- Pb2HfNbO6 (P4mm), at 9 GPa: PW91 (remark: doubtful: it includes the strain energy of another functional's geometry) enthalpy relative to the P4/mmm phase 6.83 meV/atom
- ordered TiW0.5Mo0.5Si2 (Pm): DFT (LDA) density of states N(E) averaged over approximately E_F ± 0.2 eV 0.544 states/eV per atom
- ordered Mg0.5Zn0.5Te (P3m1), biaxial ε_∥ = +1.2%, (0001) plane: CHGNet 0.3.0 (machine-learned potential) mean atomic volume 32 Å³/atom
- rhombohedral BaTiO3 (R3m): DFT-PBEsol E_form -3.2 eV/atom; vs observed: BaTiO3 (P4mm): formation enthalpy = -397.6 kcal/mol (298 K)
- cubic perovskite LaAlO3, biaxially strained by +2.4% in the (001) plane, cell otherwise fixed: DFT-PBEsol lowest zone-centre optic mode frequency (negative when imaginary) 103.3 cm-1
- hexagonal Pt2Si, pressurized to 5 GPa: DFT (LDA) calculated bandgap 0.0 eV
- Sr3SnZr2O9 (Cmmm), pressurized to 12 GPa: DFT (r2SCAN) (remark: doubtful) hole conductivity effective mass (directional harmonic mean) 1.163 m₀
- Ga2B3P5 (Imm2), under uniaxial strain of +2.4% in the [001] direction: DFT-PBEsol first-shell P bond distance (max.) 2.053 Å, ⟨ε_⊥⟩ -0.569 %
- Ni4Hg3Sn3 (P2/m): DFT (LDA) mean atomic volume 17 Å³/atom
- ordered Hg0.25Zn0.75S (P-4m2), biaxial ε_∥ = -1.2%, (001) plane: HSE06@PBE calculated bandgap 2.3 eV
- HfGeO4 (Cmmm): DFT-PBE hole conductivity effective mass (directional harmonic mean) 1.703 m₀, Voigt–Reuss–Hill shear modulus 110.1 GPa, E_VRH 280.4 GPa, ν_H 0.274, aggregate compressional wave velocity V_P 6.759 km/s
- Sn3Ge2Si (P3m1): AM05 calculated bandgap 0.0 eV
- ordered Sn0.25Ge0.25Si0.5O2 (P1), under uniaxial strain of -0.8% in the [001] direction: HSE06@PBE calculated E_g^dir 4.839 eV
- TaNbAl6 (C2/m), at 8 GPa: DFT-PBE density of states N(E) averaged over approximately E_F ± 0.2 eV 0.125 states/eV per atom
- ZrTa2W3C6 (Cm), [010] axis strained by +1.6%, remaining dimensions unchanged: PET-OMat-S (machine-learned potential) strain energy per atom 4.692 meV/atom, stress along the uniaxial loading direction (positive for tension) 8.167 GPa
- Ga2InB3As6 (P3m1), in the unit cell of Ga2InB3P6: rev-vdW-DF2 average distance from each atom to its closest neighbor 2.285 Å, average first-shell bond length around the As site 2.518 Å
- O3-NaScO2 (R-3m), biaxial ε_∥ = +1.5%, (0001) plane: DFT-PBE mean atomic volume 12 Å³/atom; vs observed: unstrained NaScO2 (R-3m): volume = 11.77 Å³/atom (diffraction)
- TaVNb2O10 (P1), biaxial ε_∥ = -4.5%, (010) plane: DFT (r2SCAN) calculated E_g^dir 1.873 eV
- MoAs2 (C2/m), started as C2: PET-OMat-S (machine-learned potential) mean atomic volume 17 Å³/atom; vs observed: MoAs2 (C2): volume = 16.77 Å³/atom (diffraction)
- 14H-SiC (P3m1), +2% biaxial strain in the (0001) plane: DFT-PBE length of lattice vector a 3.162 Å, cell length c 35.35 Å, theoretical density 3.046 g cm⁻³, average distance from each atom to its closest neighbor 1.906 Å, minimum first-shell distance around C 1.904 Å, first-shell C bond distance (max.) 1.929 Å; vs observed: unstrained SiC (4H, P63mc): density = 3.21 g/cm³; unstrained SiC (P3m1): a = 3.08, c = 35.277 Å (diffraction)
- TiCuAl2 (P4/mmm): DFT-PBEsol lowest zone-centre optic mode frequency (negative when imaginary) 163.0 cm-1
- TaSe2, nanosheet: DFT-PBEsol density of states N(E) averaged over approximately E_F ± 0.2 eV 0.791 states/eV per atom
- NbAg (Cmmm), in the unit cell of MoAg: DFT-PBEsol bulk modulus B_0 215 GPa
- ScAlO3 (R3c): WC calculated bandgap 4.7 eV
- 1T-TiTe2 (P-3m1): vdW-DF2 lowest zone-centre optic mode frequency (negative when imaginary) 91.15 cm-1
- In3Sb (Fm-3m): hybrid DFT (HSE06) calculated bandgap 0.0 eV
- LiAg2Ga (Fm-3m): DFT-PBEsol bulk modulus B_0 85 GPa
- ordered Sn0.2Si0.8C (R3m): GFN1-xTB (tight binding) (remark: without LO-TO splitting) ω_max(Γ) 862 cm-1
- AlB4N3As2 (Cm): r²SCAN+D3(BJ) mean atomic volume 13 Å³/atom
- ordered Sn0.2Ge0.8Se0.2Te0.8 (Cm), biaxial ε_∥ = -1%, (010) plane: HSE06@PBE calculated bandgap 0.6 eV
- ordered Sr0.5Ca0.5Mo0.5W0.5O4 (I-4), biaxially strained by +3% in the (001) plane, cell otherwise fixed: DFT-PBE average distance from each atom to its closest neighbor 1.929 Å, minimum first-shell distance around Sr 2.600 Å, first-shell Sr bond distance (max.) 2.729 Å
- ordered InTe0.5Se0.25S0.25 (P3m1), biaxial ε_∥ = -2%, (0001) plane: PBE+D3(BJ) lowest zone-centre optic mode frequency (negative when imaginary) 17.34 cm-1